Simulation summary

1. PbZnSSe in Pmm2: r²SCAN unit-cell parameter a 4.065 Å, lattice parameter b 4.261 Å, lattice parameter c 6.523 Å, density 5.638 g/cm3, average nearest-neighbor distance 2.522 Å
2. rutile PtO2 in P42/mnm: r²SCAN density of states within about 0.2 eV of the Fermi energy 0.337 states/eV per atom
3. Re-Cr compound Re$_2$Cr in P$\bar{3}$m1: PBE mean atomic volume 14.1 Å³ per atom
4. NaRbHI in P4mm, +1% [001] uniaxial strain: PBE (remark: without LO-TO splitting) highest optical phonon frequency at Γ 742 cm-1
5. fluorite calcium difluoride: HSE06@PBE computed band gap E$_g$ 9.48 eV; vs lab value: band gap 11.8 eV
6. PbSi$_5$C$_6$ in P3m1, -0.8% (10$\bar{1}$0) biaxial strain: PBEsol strain energy per atom 2.399 meV atom⁻¹, direction-averaged in-plane stress σ$_{ip}$ (positive for tension) -3.947 GPa
7. tetragonal rutile tin(IV) oxide, +2% (110) biaxial strain: PBEsol mean atomic volume 12.5 Å³ per atom; vs lab value: unstrained SnO2 (P42/mnm): volume 11.91 Å³/atom (diffraction)
8. HfZr$_5$N$_6$ (hafnium zirconium nitride) in P$\bar{6}$m2: PET-OMat-S (machine-learned potential) ΔE$_f$ -1.77 eV/atom
9. WRe$_3$O$_{12}$ (tungsten rhenium oxide) in Pmm2: rVV10 density 7.706 g/cm3, average nearest-neighbor distance 1.821 Å, unit-cell parameter a 3.777 Å, lattice parameter b 3.797 Å, lattice parameter c 14.04 Å, average of the 5 shortest interatomic distances from the Re site 1.889 Å
10. SnGe$_3$Si$_2$N$_8$ in Pm, +3% (001) biaxial strain: PBEsol unit-cell parameter a 8.210 Å, lattice parameter b 3.164 Å, lattice parameter c 7.998 Å, density 4.699 g/cm3, average nearest-neighbor distance 1.812 Å, minimum first-shell coordination distance d$_{min}$ of N 1.706 Å
11. W2S3Se in P3m1, +1% uniaxial strain along [11-20]: GFN1-xTB (tight binding) directionally averaged hole effective mass (harmonic mean) 0.695 m_e, strain energy per atom 1.015 meV atom⁻¹, uniaxial tensile stress (negative in compression) 1.842 GPa
12. CrFe2Ni in P4mm: PBE magnetic moment per atom 1.16 μB/atom